| Compound | Symmetry | Case | Theory | Remark | Result | experiment |
|---|---|---|---|---|---|---|
| Sn4TeSSe2 | - | isolated sheet | HSE06@PBE | - | theoretical band gap 0.72 eV | - |
| monoclinic Ni3Sn2Bi2 | C2/m | (0 0 1) surface, 15.6 Å film | PBEsol | - | density of states within about 0.2 eV of the Fermi level 0.518 states/eV per atom | - |
| HfO2 | P42/nmc | - | PBE | - | theoretical smallest direct gap 4.748 eV | HfO2 (monoclinic, P21/c): smallest direct gap 5.61 eV (powder, 300 K, diffuse reflectance) |
| hafnium disulfide (HfS2) | - | neutral vacant sulfur site in a sheet, 36-atom cell | PBE | - | theoretical widest gap near the Fermi level 1.031 eV; theoretical gap between filled and empty levels 0.000 eV | - |
| monoclinic ordered PtGe0.5Si0.5 | Pm | antimony atom occupying a germanium lattice site (site 4 of 4), 1 in 8 | PET-MAD-S 1.6 (machine-learned potential) | - | substitution energy 0.73 eV | - |
| paraelectric SbSI | Pnma | Ge substituting for Sb, 1 in 8 | rev-vdW-DF2 | doubtful: the moment doesn't fit the electron count, so bands are partly filled on this k-mesh | net spin moment of the cell 0.666 μB; largest spin moment on one atom 0.112 μB | - |
| monoclinic Hf2SnS6 | C2/m | isolated sheet, 2 layers | optB88-vdW | - | electron effective mass 0.51 m_e | - |
| rhombohedral Si9C | R3m | - | PBEsol | - | lattice constant a 3.698 Å; lattice constant c 45.76 Å | - |
| trigonal BaSr2Sn3O9 | P-3m1 | - | PBE | - | volume 14.0 Å³/atom | - |
| InAlO3 | R3c | Pb substituting for In, 1 in 8 | PW91 | - | net spin moment of the cell 0.926 μB; largest spin moment on one atom 0.229 μB | - |
| orthorhombic ordered NiGe0.5Si0.5 | Pmc21 | - | revPBE | - | density of states within about 0.2 eV of the Fermi level 0.304 states/eV per atom | - |
| orthorhombic In2GaP3 | Imm2 | neutral gallium antisite on the phosphorus site (next to 2 Ga and 2 In), 30-atom cell | r2SCAN | - | mean outward shift of the defect site's first shell of neighbours 0.060 Å; largest shift of a host atom 0.122 Å | - |
| Sn3SiS4Se4 | - | isolated sheet | r2SCAN | - | electron effective mass 0.30 m_e | - |
| BiSbTe2Se | - | isolated sheet | HSE06@PBE | doubtful | ionization potential 5.46 eV | - |
| HfOs2 | P63/mmc | Ti substituting for Hf, 1 in 12 | PBE | - | lattice constant a 5.201 Å; lattice constant c 8.556 Å; mean distance from the doped site to its 16 nearest neighbours 3.067 Å; change in volume per atom -0.453 % | - |
| orthorhombic Lu2CoAl8 | Cmmm | lanthanum atom occupying a lutetium lattice site, 1 in 6 | PBEsol | - | density of states within about 0.4 eV of the Fermi level 0.315 states/eV per atom | - |
| Ru2Pt | Immm | - | BLYP | - | density of states within about 0.2 eV of the Fermi level 0.864 states/eV per atom; mean Fermi velocity 4.729 10⁵ m/s | - |
| MgSiO3 | C2/m | (001) surface, 22.2 Å film | PBE | - | ionization potential 6.02 eV | - |
| orthorhombic BaSiN2 | Cmce | (0 0 1) surface, 11.5 Å film | PBE | - | mean distance to the nearest neighbour 1.979 Å; distance between the film's outermost nuclei 10.16 Å; shortest distance between two atoms 1.653 Å | - |
| TiGe2O6 | C2 | (001) surface, 17.3 Å film | LDA | - | ionization potential 8.61 eV | - |
| monoclinic Pt4S2SbSe5 | Pm | middle pair | PBE | doubtful: it includes the strain energy of another functional's geometry | interaction energy of the pair (negative for attraction) 0.048 eV | - |
| rhombohedral Co3PdSi4 | R3 | ruthenium atom occupying a cobalt lattice site, 1 in 12 | PBEsol | - | density of states within about 0.4 eV of the Fermi level 0.321 states/eV per atom | - |
| WMoTe4 | Cm | sheet, 1 layer | r2SCAN | - | electron affinity 3.62 eV | - |
| SiGe | Imm2 | S substituting for Ge, 1 in 16 | PBEsol | - | substitution energy 0.42 eV | - |
| rhombohedral ordered In0.2Ga0.8Sb | R3m | (11-20) surface, 4.5 Å film | PBE | - | ionization potential 4.83 eV | - |
| orthorhombic Ta3Ti | Cmmm | - | revPBE | - | density of states within about 0.2 eV of the Fermi level 1.660 states/eV per atom; mean Fermi velocity 3.318 10⁵ m/s | - |
| orthorhombic chromium trioxide (CrO3) | Ama2 | - | HSEsol | - | theoretical widest gap near the Fermi level 3.377 eV; theoretical gap between filled and empty levels 3.377 eV | optical gap 2.0 eV |
| RhRu2 | P-3m1 | (10-10) surface, 11.7 Å film | LDA | - | theoretical band gap 0.00 eV | - |
| trigonal VMo3N4 | P-3m1 | manganese atom occupying a vanadium lattice site, 1 in 4 | PBE | doubtful: it includes the strain energy of another functional's geometry | substitution energy 1.67 eV | - |
| hexagonal WO3 | P6/mmm | (11-20) surface, 8.7 Å film | AM05 | - | theoretical smallest direct gap 0.701 eV | bulk WO3 (P21/c): smallest direct gap 3.5 eV (direct optical gap, photoelectrochemical) |
| tetragonal ordered Cd0.2Hg0.8Se | I-4m2 | (1 0 0) surface, 4.4 Å film | PBE | - | electron affinity 4.27 eV | - |
| cubic HfTa3C4 | Pm-3m | neutral vacant tantalum site, 32-atom cell, from the pure elements | MACE-MPA-0 (machine-learned potential) | - | formation energy 4.74 eV | - |